Simulation summary

At the DD-RSH-CAM level, FrCdCl3 (space group Pm-3m) shows a calculated smallest direct gap of 5.158 eV.
At the r²SCAN0 level, Mg2BeCdS4 (space group R3m, rhombohedral) shows a calculated smallest direct gap of 4.242 eV.
According to CAM-B3LYP+SOC, In2Ti2O7 (space group C2/m, monoclinic) ((001)-plane biaxial strain: -1%) has a calculated smallest direct gap of 8.021 eV, an energy relative to the unstrained cell of 1.991 meV/atom and a mean in-plane stress, positive in tension of -2.349 GPa.
At the GW (G₀W₀@HSE06) level, RbBa2TaO5 (space group Immm, orthorhombic) shows a calculated smallest direct gap of 5.182 eV.
According to HSE06, WMoTe4 (space group R3m) has a calculated smallest direct gap of 1.302 eV.
According to DD-r²SCANH, SrSc2TiO6 (space group P-3m1, trigonal) has a calculated smallest direct gap of 4.095 eV.
At the PBEsol level, NaBrCl2 (space group P63/mmc, hexagonal) shows a calculated smallest direct gap of 1.948 eV.
At the HSE06 level, CaIrO3-type MgGeO3 ((010)-plane biaxial strain: -2%) shows a calculated smallest direct gap of 5.139 eV. Experimentally, unstrained MgGeO3 (Pbca) has an optical gap of 5.68 eV (polycrystal, 295 K, diffuse reflectance).
According to DD-RSH-CAM, Sc2S3 (space group R-3, rhombohedral) (at 0.5 gigapascals) has a calculated smallest direct gap of 3.253 eV. Experiment gives Sc2S3 (Fddd) at ambient pressure a band gap of 2.53 eV (powder, diffuse reflection spectroscopy).
According to HSE06, RbCdIrBr4Cl2 (space group C2, monoclinic) ((100) in-plane biaxial strain of +3.6%, no out-of-plane cell relaxation) has a calculated smallest direct gap of 3.344 eV.
At the GLLB-SC level, NaS (space group R3m, rhombohedral) (at the lattice parameters of NaSe) shows a calculated smallest direct gap of 2.925 eV.
According to GFN1-xTB (tight binding), AlB5P5As (space group Pm) (+2% uniaxial strain along [010]) has a calculated smallest direct gap of 0.572 eV.